Calculated properties

Calculations on a neutral S vacancy (site 2 of 6) in PtSnNbS6 (space group No. 156) (36-atom cell, from the pure elements) with HSE06 (remark: doubtful: it includes the strain energy of another functional's geometry) yield an E_f of 1.6 eV.

Calculations on MnCu3Te4 (space group P-43m) with MACE-MPA-0 (machine-learned potential) yield a Hill shear modulus of 13.16 GPa, a Young's modulus (Voigt–Reuss–Hill average) of 33.12 GPa, a second-order elastic constant C11 of 37.84 GPa, a second-order elastic constant C12 of 15.33 GPa, a second-order elastic constant C44 of 14.61 GPa and a Poisson's ratio from the Hill-averaged bulk and shear moduli of 0.258.

With rVV10, we obtain for Sn2S3Te (space group No. 26) a V/N of 26 Å^3/atom.

Calculations on In3Pd6Ag3Au2Ni (space group No. 8) with GGA-PBEsol (remark: doubtful) yield a density of states N(E) averaged over approximately EF ± 0.4 eV of 0.792 states/eV per atom, a spin polarization near EF of -15.07 %, a largest on-site spin moment of 0.330 μ_B and an alloy formation enthalpy from the R3m parent compounds AuAgPd2In and NiAgPd2In of 5.430 meV/atom.

Experiment gives undoped MgGeO3 (Pbca) an optical gap of 5.68 eV (polycrystal, 295 K, diffuse reflectance). With PBEsol+U, we obtain for a Zn dopant on a Mg site in post-perovskite MgGeO3 (space group No. 63) (1 in 6) a calculated largest energy gap near the Fermi level of 2.764 eV and a calculated highest occupied to lowest unoccupied eigenvalue gap of 2.764 eV.

Calculations on CaGeO3 (space group No. 15) with B3PW91 yield a calculated largest energy gap near the Fermi level of 5.212 eV and a calculated highest occupied to lowest unoccupied eigenvalue gap of 5.212 eV.

With r²SCAN, we obtain for the (001) face of FeKCl4 (space group No. 14) (14.6 Å film) a largest on-site spin moment of 3.900 μ_B.

Calculations on Nb2Si (space group No. 140) with mBEEF yield a density of states N(E) averaged over approximately EF ± 0.4 eV of 0.654 states/eV per atom.

With LDA, we obtain for a sheet of CoTe (space group No. 129) (3 layers) a density of states N(E) averaged over approximately EF ± 0.2 eV of 0.985 states/eV per atom.

With r²SCAN, we obtain for SnPbTeS (space group No. 47) an E_f of -0.4 eV atom⁻¹.

Calculations on Pb substituting for Ta in alpha-Ta2C (space group P-3m1) (1 in 18) with r2SCAN-L yield a density of states N(E) averaged over approximately EF ± 0.4 eV of 0.282 states/eV per atom.

With r2SCAN+D3(BJ), we obtain for Al3WHf2 (space group No. 166) a density of states N(E) averaged over approximately EF ± 0.4 eV of 0.549 states/eV per atom.